First-principles data

* L12 Rh3Th: SevenNet-0 (machine-learned potential) cell volume per atom 18 A^3/atom [measured: volume 17.73 Å³/atom (diffraction)]
* rhombohedral ordered InP0.4As0.6 in R3m: SevenNet-0 (machine-learned potential) cell volume per atom 28 A^3/atom
* rock-salt nickelous oxide: PBE (remark: not the ground state) magnetic moment 0.8 Bohr magnetons per atom
* ilmenite-type zinc tin trioxide: r²SCAN (remark: doubtful: it includes the strain energy of another functional's geometry) energy per atom referenced to the Cm structure -177.5 meV per atom
* monoclinic AuSb4 in C2/c: r²SCAN cell volume per atom 28 A^3/atom
* tetragonal Ni3Co3Mg2C2 in P4mm: LDA cell volume per atom 10 A^3/atom
* rhombohedral CuInO2 (copper indium oxide) in R3m: PBE DOS within ~0.2 eV of E_F 0.402 states/eV per atom, ⟨v_F⟩ 1.845 10⁵ m/s
* orthorhombic Ge4Sn2S4TeSe in Amm2: PBE cell volume per atom 24 A^3/atom
* rhombohedral CuTi in R-3m: PBEsol cell volume per atom 14 A^3/atom [measured: CuTi (P4/mmm): volume 14.08 Å³/atom (diffraction)]
* CaMgZr2P4 in P4/mmm: WC (remark: doubtful: it includes the strain energy of another functional's geometry) E_f -1.0 eV per atom
* delafossite copper aluminum dioxide in R-3m: LDA C33 636.8 GPa, C44 40.53 GPa, ν_VRH 0.305, longitudinal acoustic velocity (polycrystalline average) 7.705 km/s, S-wave velocity of the polycrystalline material 4.081 km/s, Debye temperature (elastic) 637.7 K
* monoclinic PtRuNa4Sb4 in C2/m, +0.75% axial strain in the [010] direction: PBE cell volume per atom 26 A^3/atom
* monoclinic NaInW2O8 (sodium indium double tungstate) in P2, at the lattice parameters of CuInW2O8: PBE+U (remark: doubtful) conduction-band effective mass 2.43 m_e
* monoclinic ordered GeSe0.8Te0.2 in C2/m, at a pressure of 0.5 GPa: LDA cell volume per atom 22 A^3/atom
* Na4FeO3 in Cc: r²SCAN conduction-band effective mass 0.48 m_e
* hexagonal Ag2Ba2CSe in P-6m2: PET-MAD-S 1.6 (machine-learned potential) lowest optical phonon frequency at Γ (imaginary shown as negative) 26.40 cm⁻¹
* monoclinic ZnHgCdTe3 in Cm, ordering with Cm symmetry, 57% of pairs unlike: PET-OMat-S (machine-learned potential) E_f -0.4 eV per atom
* C15 Mn2Zr: PBEsol DOS within ~0.2 eV of E_F 1.093 states/eV per atom, spin polarization around the Fermi energy 35.83 %, G_VRH 48.47 GPa, Young's modulus (Voigt–Reuss–Hill average) 134.6 GPa, C11 269.3 GPa, C12 165.5 GPa
* MgZnO2 in R3m, +2% biaxial strain in the (10-10) plane: PET-MAD-S 1.6 (machine-learned potential) strain energy E_s 5.670 meV per atom, mean in-plane stress σ_∥ (positive = tensile) 3.855 GPa
* SnS2 (stannic sulfide), atomically thin sheet: PBE calculated minimum direct energy gap 1.808 eV
* BaSrMn2O6 in Fm-3m: MACE-MPA-0 (machine-learned potential) (remark: not the ground state) bulk modulus 103 GPa
* rock-salt ZrN in Fm-3m, -0.8% uniaxial strain along [110]: rev-vdW-DF2 lowest optical phonon frequency at Γ (imaginary shown as negative) 490.9 cm⁻¹
* VAlTe4, atomically thin sheet: PBE (remark: not the ground state) magnetic moment 0.2 Bohr magnetons per atom
* trigonal BVC2 in P3m1: PET-OMat-S (machine-learned potential) (remark: without LO-TO splitting) ω_max(Γ) 842 cm⁻¹